mBEEF run on BaGe3O4 in P-62c finished: theoretical band-gap energy = 2.71 eV
WC run on Mg2CdSe2Te in Cmc2_1 finished: theoretical band-gap energy = 1.85 eV
r2SCAN run on Cs2TeCl4Br2 in I4/mmm finished: theoretical band-gap energy = 2.47 eV
WC run on Cu2HgSiSeTe3 in Cm, Cm order with 67% unlike pairs finished: theoretical band-gap energy = 0.00 eV
HSE06 run on ZrIrSi in P-62m finished: theoretical band-gap energy = 0.00 eV [measured: ZrIrSi (C37 (Co2Si type), Pnma): band gap 0 eV (a metal, no gap)]
HSE06 run on FeNi2Se4 in C2/m, spins up-up-down finished: theoretical band-gap energy = 0.00 eV [measured: FeNi2Se4 (C2/m): band gap 0 eV (metallic, no gap)]
PBEsol run on CoPt7 in Fm-3m, no spin finished: theoretical band-gap energy = 0.00 eV
HSE06 run on PbMgSe2 in C2/m finished: theoretical band-gap energy = 1.21 eV
r2SCAN run on Be6CdHgTe8 in F-43m finished: theoretical band-gap energy = 1.44 eV
SG4 run on Pb2Cd2SnSe5 in P-1, at 2 GPa finished: theoretical band-gap energy = 0.30 eV
HSE06 run on Re3Si in Pm-3n finished: theoretical band-gap energy = 0.00 eV
HSE06 run on moncheite (PtTe2), +1% biaxial strain in the (0001) plane finished: theoretical band-gap energy = 0.00 eV [measured: PtTe2 (1T monolayer, P-3m1): band gap 0.51 eV (monolayer, film, scanning tunneling spectroscopy)]
HSE06 run on Hf9Co11 in I4/m finished: theoretical band-gap energy = 0.00 eV
r2SCAN run on Ba2SiS4 in Ama2 finished: theoretical band-gap energy = 3.47 eV
HSE06+D3 run on C2H8N2 in P2_1/c finished: theoretical band-gap energy = 5.78 eV
HSEsol run on Zr2MnS4 in Fd-3m, no spin finished: theoretical band-gap energy = 0.00 eV